Calculated properties

3R-copper aluminum oxide by HSE03 -> V/N 10.0 Å3/atom [lab value: volume = 10.04 Å³/atom (diffraction)]
ordered CdPbP1.5Sb0.5 (#5) by PET-OMat-S (machine-learned potential) -> bulk modulus B0 42 GPa
Ca3Se2Te (#164) by PET-OMAD-S (machine-learned potential) -> lowest zone-centre optic mode frequency (negative when imaginary) 82.55 cm-1, κl,avg (300 K) 5.970 W/(m K), in-plane (⊥ c) lattice thermal conductivity at 300 K 6.071 W/(m K), lattice thermal conductivity κL along c at 300 K 5.768 W/(m K), direction-averaged lattice contribution to the thermal conductivity at 300 K with every element isotopically pure 6.208 W/(m K)
Hf2GeN (#194), (0001)-plane biaxial strain: +2.4% by r²SCAN (remark: without LO-TO splitting) -> maximum zone-center phonon frequency (no LO-TO splitting) 491 cm-1
PtCo3N (#221) by SevenNet-0 (machine-learned potential) -> lowest zone-centre optic mode frequency (negative when imaginary) 116.4 cm-1
CaCP2 (#166) by r²SCAN -> CBM effective mass 0.77 mₑ
AlGaZnTa (#119) by GGA-PBEsol -> electrical resistivity at 300 K 15.5 μΩ cm
Hg2AsI2 (#2), P = 2 GPa by rVV10 (remark: without LO-TO splitting) -> maximum zone-center phonon frequency (no LO-TO splitting) 232 cm-1
GeSn8C (#160) by r2SCAN+rVV10 -> density of states N(E) averaged over approximately EF ± 0.2 eV 0.206 states/eV per atom
CuAu3 (#139), (100)-plane biaxial strain: +1.2% by r2SCAN+D4 -> V/N 16.0 Å3/atom [lab value: unstrained CuAu3 (Pm-3m): volume = 15.76 Å³/atom (diffraction)]
AlV2 (#139) by DFT-LDA -> density of states N(E) averaged over approximately EF ± 0.2 eV 0.885 states/eV per atom, ⟨vF⟩ 2.856 10⁵ m/s
Si7C (Pmm2), on the lattice of Ge7C by GFN1-xTB (tight binding) -> lowest zone-centre optic mode frequency (negative when imaginary) -158.5 cm-1
Ti3Co2In3 (P-62m), on the lattice of Zr3Co2In3 by v2-sregTM -> density of states N(E) averaged over approximately EF ± 0.2 eV 0.684 states/eV per atom
AlMg2Hg3Y3La3 (#44) by GGA-PBEsol (remark: without LO-TO splitting) -> maximum zone-center phonon frequency (no LO-TO splitting) 231 cm-1
ordered BeSiP1.5As0.5 (#5) by r²SCAN -> CBM effective mass 0.34 mₑ
Al3Co4La (#166) by r²SCAN -> ΔEf -0.23 eV/atom
PtRh2Nb (#123) by HSE -> density of states N(E) averaged over approximately EF ± 0.2 eV 0.560 states/eV per atom, ⟨vF⟩ 4.324 10⁵ m/s
Hg3Pb3SeTe5 (#25) by GGA-PBEsol -> V/N 38.9 Å3/atom
ordered In0.25Al0.75P0.5Sb0.5 (#8), (001)-plane biaxial strain: -2% by r²SCAN (remark: without LO-TO splitting) -> maximum zone-center phonon frequency (no LO-TO splitting) 443 cm-1
Sc2AsSe (#123) by PET-OMAD-S (machine-learned potential) -> G_Hill 52.11 GPa, Young's modulus E in the Hill approximation 131.5 GPa, second-order elastic constant C11 153.0 GPa, second-order elastic constant C12 92.67 GPa, second-order elastic constant C13 27.99 GPa, second-order elastic constant C33 224.0 GPa
PtSi2 (#225) by TPSS -> calculated Eg 0.00 eV
MgCO3 (P321), -1% uniaxial strain along [0001] by GGA-PBEsol -> strain energy per atom 0.536 meV per atom, uniaxial stress (+ tensile, − compressive) -1.434 GPa
ordered Cd0.2Hg0.4Zn0.4S (#44) by DFT-LDA (remark: doubtful: it includes the strain energy of another functional's geometry) -> ΔEf -0.59 eV/atom
RuV2Ti (#71) by r²SCAN -> ΔEf -0.41 eV/atom
PdNbGe (#194) by HSE -> ΔEf -0.50 eV/atom
anatase-type ZrO2 (I41/amd) by HSE06+BSE -> binding energy Eb of the lowest-energy direct exciton 0.511 eV, first bright exciton energy EX 5.219 eV, n(589 nm) with excitonic effects 2.157 [lab value: ZrO2 (phase not stated): refractive index = 2.05 (at 525 nm, approximate, for 500-550 nm)]
HgLiCsTe2 (#119) by r²SCAN -> direction-averaged hole mass mh (harmonic mean) 0.387 mₑ
CaMn2Sn2 (I4/mmm) by PET-OMat-S (machine-learned potential) -> lowest zone-centre optic mode frequency (negative when imaginary) 51.66 cm-1
Ta3TiSi2 (#42), (001)-plane biaxial strain: +0.5% by optB88-vdW -> density of states N(E) averaged over approximately EF ± 0.2 eV 0.628 states/eV per atom
Mo2WTaP4 (#38) by GGA-PBEsol -> electrical resistivity at 300 K 20.4 μΩ cm
Be2FrBO3F2 (#155), (0001)-plane biaxial strain: -1% by BEEF-vdW -> strain energy per atom 2.114 meV per atom, average in-plane stress (tensile positive) -2.104 GPa
cinnabar-phase cadmium telluride, ε_[1-100] = +1%, uniaxial by DFT-LDA (remark: doubtful: the gap is so narrow that the bands may be crossed or inverted) -> calculated Eg 0.06 eV [lab value: unstrained CdTe (phase not stated): band gap = 1.44 eV (300 K, direct; zincblende and wurtzite not distinguished)]